Calculated properties

PBEsol run on ScAlN2 in R-3m finished: bulk modulus B0 = 233 GPa
PET-OMAD-S (machine-learned potential) run on CsRb2I3 in No. 164 finished: bulk modulus B0 = 12 GPa
PBEsol run on RuPtAgGa in F-43m finished: bulk modulus B0 = 208 GPa
PBEsol run on K2ICl in P4/mmm finished: bulk modulus B0 = 14 GPa
PET-OMAD-S (machine-learned potential) run on IrHg2 in No. 123 finished: bulk modulus B0 = 127 GPa
PET-OMAD-S (machine-learned potential) run on aluminum monophosphide in No. 119 finished: bulk modulus B0 = 83 GPa [expt.: AlP (F-43m): bulk modulus 95 GPa]
EAM (force field) run on NiAg3 in No. 187 finished: bulk modulus B0 = 110 GPa
PET-OMAD-S (machine-learned potential) run on Ru2RhAl3 in P-3m1 finished: bulk modulus B0 = 200 GPa
PBEsol run on OsTe2 in Pa-3 finished: bulk modulus B0 = 149 GPa
MACE-MPA-0 (machine-learned potential) run on TaW7 in No. 229 finished: bulk modulus B0 = 356 GPa
PET-OMat-S (machine-learned potential) run on Al2TaRu3 in No. 123 finished: bulk modulus B0 = 211 GPa
SevenNet-l3i5 (machine-learned potential) run on Ir3Sn2S2 in No. 166 finished: bulk modulus B0 = 108 GPa
PBEsol run on Na2In2Se3S in Cm finished: bulk modulus B0 = 44 GPa
PBEsol run on 3R-silver indium oxide, (0001)-plane biaxial strain: -0.5% finished: bulk modulus B0 = 128 GPa
PET-OMAD-S (machine-learned potential) run on dicalcium germanide in No. 225 finished: bulk modulus B0 = 33 GPa
PBEsol run on yttrium monotelluride in No. 187 finished: bulk modulus B0 = 66 GPa [expt.: YTe (Fm-3m): bulk modulus 67 GPa (powder, high-pressure energy-dispersive XRD)]